DFT results

r²SCAN predicts that C1 Ge3 Si4 [P-43m, no. 215] (-1.5% biaxial strain in the (001) plane) has a density of states at the Fermi level of 0.027 states/eV per atom, an energy relative to the unstrained cell of 5.206 meV/atom and a mean in-plane stress, positive in tension of -3.157 GPa.

GGA-PBEsol predicts that N2 Nb1 Ti1 [C2/m, no. 12] (-1% biaxial strain in the (001) plane) has a density of states within about 0.4 eV of the Fermi level of 0.423 states/eV per atom, an energy relative to the unstrained cell of 3.546 meV/atom and a mean in-plane stress, positive in tension of -5.480 GPa.

r²SCAN gives N3 Nb1 Ta2 [P6_3/mmc, no. 194] (remark: doubtful: it includes the strain energy of another functional's geometry) a formation energy of -1.1 eV per atom.

PBE+U gives Bi2 Co2 O7 Rb2 [C2/m, no. 12] a lattice constant a of 10.27 Å, a lattice constant b of 6.073 Å, a lattice constant c of 8.636 Å and a β of the conventional cell of 92.70 °.

GGA-PBE predicts that GeSi7 [I-42m] (on the lattice of SnSi7) has a mean distance to the nearest neighbour of 2.419 Å and a mean distance from the Ge site to its 4 nearest neighbours of 2.465 Å.

GGA-PBEsol gives Li4NaF5 [I4/mmm] a formation energy of -2.9 eV per atom.

GGA-PBEsol predicts that a free-standing 2D crystal of Ge1 Sc2 Se4 has a theoretical band gap of 0.0 eV.

r²SCAN gives Ge5 Si11 [Pm, no. 6] (+1% biaxial strain in the (001) plane) a volume of 21 Å³ per atom.

r²SCAN predicts that monoclinic NaOH (+2% biaxial strain in the (001) plane, other dimensions held) has a theoretical smallest direct gap of 3.617 eV.

PBE+D4 predicts that As5 Ga1 In6 Sb2 [R3m, no. 160] has a formation energy of -0.1 eV per atom.

GGA-PBE gives Ge1 O4 Si1 [C222_1, no. 20] an electron effective mass of 0.54 electron masses.

r²SCAN predicts that Co2 Ni1 Se4 [Fd-3m, no. 227] has a formation energy of -0.4 eV per atom.

GGA-PBEsol predicts that L10 NiCo has a volume of 10 Å³ per atom.

GGA-PBEsol gives NiW3 [Fm-3m] a lowest optical phonon at the zone centre (negative if imaginary) of 103.5 cm⁻¹.

MACE-MPA-0+D3(BJ) (machine-learned potential) predicts that C2 Te1 Zn5 [P-62m, no. 189] has an elastic constant C44 of 8.90 GPa, a Poisson's ratio (Hill average) of 0.351, a longitudinal speed of sound in a polycrystal of 3.841 km/s, a transverse speed of sound in a polycrystal of 1.840 km/s and an elastic Debye temperature of 240.8 K.

GGA-PBE predicts that Cs2 Fe1 Mn1 S4 [Imm2, no. 44] (-2% biaxial strain in the (001) plane) (remark: not the ground state) has a longest distance from Fe to its first shell of neighbours of 2.215 Å and a strain normal to the (001) plane of 0.482 %.

GGA-PBEsol gives Fe2 Te3 [P-31c, no. 163] a density of states within about 0.4 eV of the Fermi level of 0.944 states/eV per atom, a spin polarisation near the Fermi level of -22.84 % and a largest spin moment on one atom of 2.055 μB.

GGA-PBE gives C15 ZrZn2 [Fd-3m, no. 227] (remark: without LO-TO splitting) a highest zone-center phonon of 266 cm⁻¹.

MEAM (force field) gives L10 FePd a volume of 14 Å³ per atom.

SCAN predicts that C1 N2 Nb3 [Pmmn, no. 59] has a density of states within about 0.4 eV of the Fermi level of 0.451 states/eV per atom.

PET-OMAD-S (machine-learned potential) predicts that Cu1 Lu1 S3 Sr1 [Cmcm, no. 63] has a volume of 20 Å³ per atom. Experiment gives Cu1 Lu1 S3 Sr1 (Cmcm) a volume of 21.15 Å³/atom (298 K, diffraction).

GGA-PBE gives Mn1 O3 Zr1 [R-3, no. 148] a theoretical smallest direct gap of 2.212 eV.

r²SCAN predicts that a free-standing 2D crystal of Mo1 S2 Se2 Sn1 (on the lattice of ZrSnS2Se2) has a mean distance to the nearest neighbour of 2.495 Å, a height between the outermost atoms of 2.931 Å and a mean distance from the Mo site to its 6 nearest neighbours of 2.519 Å.

GGA-PBE predicts that B2 TiZn [Pm-3m] (started as Pmma) has a theoretical band gap of 0.0 eV.

r²SCAN predicts that Ca1 Nb2 O6 [P4_2/mnm, no. 136] (-3.6% biaxial strain in the (001) plane) has a lattice constant a of 4.697 Å, a lattice constant c of 9.819 Å, a density of 4.935 g/cm³, a mean distance to the nearest neighbour of 1.973 Å, a shortest distance from Nb to its first shell of neighbours of 1.938 Å and a longest distance from Nb to its first shell of neighbours of 2.005 Å. In experiments on unstrained Ca1 Nb2 O6 (Pbcn), the density is 4.72 g/cm³.

PET-OMAD-S (machine-learned potential) gives Ge1 Si3 W2 [Cmmm, no. 65] a lowest optical phonon at the zone centre (negative if imaginary) of 108.9 cm⁻¹.

LDA (VWN) gives Br4 Cu1 In1 [C2/m, no. 12] (at 2 GPa) a theoretical smallest direct gap of 0.441 eV.

LDA predicts that Hf2 Se6 Zr1 [P-3m1, no. 164] (+1.2% biaxial strain in the (0001) plane) has a theoretical smallest direct gap of 0.869 eV.

GGA-PBEsol predicts that Ge1 In2 O7 Si1 [Cm, no. 8] (+1.6% uniaxial strain along [001]) (remark: doubtful) has a hole mass (harmonic mean over directions) of 2.352 m_e.

GGA-PBEsol predicts that anatase TiO2 [I41/amd] (-1.2% biaxial strain in the (001) plane) has a hole mass (harmonic mean over directions) of 1.454 m_e, an energy relative to the unstrained cell of 2.986 meV/atom and a mean in-plane stress, positive in tension of -3.310 GPa. Experimentally, unstrained TiO2 (anatase, I41/amd) has a hole mass of 0.8 m_e (298 K).

r²SCAN+rVV10 gives Al1 Cu2 Ni1 [Fm-3m, no. 225] a volume of 12 Å³ per atom.

PET-MAD-S 1.6 (machine-learned potential) predicts that Ge1 O4 Sn1 [Cmmm, no. 65] (+4.5% uniaxial strain along [100], other dimensions held) has an energy relative to the unstrained cell of 27.06 meV/atom and a uniaxial stress, positive in tension of 16.89 GPa.